DFT results

GGA-PBE predicts that orthorhombic Na2Si2O5 (Ccc2) (biaxial ε∥ = -0.5%, (001) plane) has an elastic strain energy of 0.424 meV per atom and a mean in-plane stress σ∥ (positive = tensile) of -0.736 GPa. WC predicts that orthorhombic CoWP (Pnma) has a density of states within about 0.4 eV of the Fermi energy of 0.626 states/eV per atom. GW (G0W0 from PBEsol) predicts that rhombohedral NaNbO3 (R3m) (+2.4% equibiaxial strain in (0001), other strain components zero) has a calculated VBM–CBM gap of 4.13 eV. When NaNbO3 (Pbcm) is measured, the optical gap is 3.5 eV (at an unstated temperature, by electron energy-loss spectroscopy, on a polycrystal). BLYP predicts that Ti2W5 (Fmmm) (+1% uniaxial strain along [100]) has a calculated VBM–CBM gap of 0.00 eV.